Calculated properties

crystal; space group; system; expt.; theory; mean atomic volume [Å³/atom]
La₅AgSe₈ (lanthanum silver selenide); I4̄, tetragonal; -; -; HSE; 26.3
cubic SnTe; -; under uniaxial strain of +1% in the [111] direction; unstrained SnTe (Fm-3m): volume = 31.11 Å³/atom (diffraction); r²SCAN; 32.5